At the SOGGA level, CuNi [P-3m1] (2/2 superlattice) shows a volume of 11 Å3/atom.

At the DFT (r2SCAN) level, MoWSiGe3 [Cm] (2/2 superlattice) shows a volume of 15 Å3/atom.

At the DFT (r2SCAN) level, Fe3C [P6322] (remark: doubtful) shows a reflectance at 589 nm of 53.02 %, an optical constant n at 589 nm of 3.470, an extinction coefficient κ (λ = 589 nm) of 3.092, an optical constant n at 193 nm of 1.560 and an extinction coefficient κ (λ = 193 nm) of 2.148.

At the DFT (LDA) level, Pb5SnSe6 [P4/mmm] shows an E_f of -0.5 eV atom⁻¹.

At the DFT-PBEsol level, FeNiPd3Au [Pmmm] (1/1 superlattice) shows a net magnetic moment μ of 0.8 μ_B/atom.

At the SevenNet-0 (machine-learned potential) level, Mo2RhCo [Pmmn] shows a volume of 14 Å3/atom.

At the DFT (r2SCAN) level, IrSn4 [Ccce] shows an electronic DOS in a window of about ±0.4 eV centered on the Fermi energy of 0.342 states/eV per atom.

At the DFT (r2SCAN) level, AlYAg2 [Fm-3m] shows a volume of 20 Å3/atom.

At the DFT-PBEsol level, CaYSeS [P4mm] (2/2 superlattice) shows a volume of 22 Å3/atom.

At the mBEEF level, BaAuSn [Pnma] shows an electronic DOS in a window of about ±0.4 eV centered on the Fermi energy of 0.567 states/eV per atom.

According to DFT-PBEsol, Pt2Cu3Au3 [P2/m] (1/1 superlattice) has a volume of 14 Å3/atom.

At the rev-vdW-DF2 level, GeS2 (germanium disulphide) [P21/c] shows a volume of 24 Å3/atom. When GeS2 (I-42d) is measured, the volume is 22.88 Å³/atom (diffraction).

According to HSE12s, AgIn2 [P63/mmc] has an electronic DOS in a window of about ±0.4 eV centered on the Fermi energy of 0.293 states/eV per atom.

At the DFT (r2SCAN) level, Mg2ZnAl2 [P2/m] shows an electronic DOS in a window of about ±0.4 eV centered on the Fermi energy of 0.373 states/eV per atom.

At the DFT (LDA) level, Fe4Co2MnNi [Pmmm] (1/1 superlattice) (remark: doubtful) shows an electronic DOS in a window of about ±0.4 eV centered on the Fermi energy of 1.449 states/eV per atom, a spin polarization P close to the Fermi level of 6.36 % and a highest spin magnetic moment among all atomic sites of 1.781 μB.

According to mBEEF, NbWC2 [Pmc21] (2/2 superlattice) has an electronic DOS in a window of about ±0.4 eV centered on the Fermi energy of 0.537 states/eV per atom.

According to DFT-PBEsol, CsRbAg2Cd2Se4 [P-4m2] (2/2 superlattice) has a hole effective mass (harmonic mean over directions) of 0.658 mₑ.

At the HSE06+D3 level, an isolated sheet of Te2Se (180°-twisted bilayer, Te-on-Se stacking) (remark: doubtful) shows an ionization potential of 5.9 eV.

At the hybrid DFT (HSE06) level, TiCoSi [Pnma] shows an E_f of -0.7 eV atom⁻¹.

According to DFT (r2SCAN), BaCaSeTe [P21/m] has an a-axis lattice constant of 7.974 Å, a b-axis lattice constant of 4.590 Å, a length of lattice vector c of 7.986 Å, a D_calc of 4.623 g/cm³, a ⟨dNN⟩ of 3.154 Å and an angle between the a and c axes of the conventional cell of 109.3 deg.

According to RPA@r²SCAN, ScCoBC [Pmm2] (1/1 superlattice) (remark: doubtful: it includes the strain energy of another functional's geometry) has an E_f of -0.3 eV atom⁻¹.

According to hybrid DFT (HSE06), B4SbAsP2 [Pm] (2/2 superlattice) has a D_calc of 4.653 g/cm³, a ⟨dNN⟩ of 2.005 Å, an a-axis lattice constant of 5.815 Å, a b-axis lattice constant of 3.340 Å, a length of lattice vector c of 11.10 Å and an angle between the a and c axes of the conventional cell of 90.07 deg.

At the DFT-PBEsol level, rock salt indium(II) selenide [Fm-3m] shows an E_f of -0.4 eV atom⁻¹. When InSe (phase not stated) is measured, the formation enthalpy is -118 kJ/mol, or -0.6115 eV/atom (298.15 K).

According to PBEsol+U, AmI3 [P63/m] has a highest spin magnetic moment among all atomic sites of 6.320 μB.

According to DFT-PBEsol, Pd3Cd [P63/mmc] has a computed energy band gap of 0.0 eV.

At the hybrid DFT (HSE06) level, IrCd4 [Ccce] (remark: doubtful: it includes the strain energy of another functional's geometry) shows an E_f of 0.2 eV atom⁻¹.

At the MS-PBEl level, ordered ZrSi0.5Ge0.5 [P21/c] (2/2 superlattice) (remark: doubtful: it includes the strain energy of another functional's geometry) shows an E_f of -0.9 eV atom⁻¹.

According to DFT-PBEsol, NaCuMnTeSe [P3m1] (1 + 1 superlattice) has a computed energy band gap of 0.0 eV.

According to AM05, TaSbRh6 [P4/mmm] (1/1 superlattice) (remark: doubtful: it includes the strain energy of another functional's geometry) has an E_f of -0.5 eV atom⁻¹.

According to DFT-PBEsol, TaPdPtNi [P4/nmm] (1 + 1 superlattice) has a computed energy band gap of 0.0 eV.

According to DFT (r2SCAN), Ba2ZrTiO6 [P4/mmm] (1/1 superlattice) has a computed energy band gap of 2.2 eV. Measurements on Ba2ZrTiO6 (alloy, Pm-3m) find a band gap of 3.3 eV (diffuse reflectance).

At the PET-OMat-S (machine-learned potential) level, Hf4Au2AlIn [P4/nmm] (2/2 superlattice) shows an E_f of -0.3 eV atom⁻¹.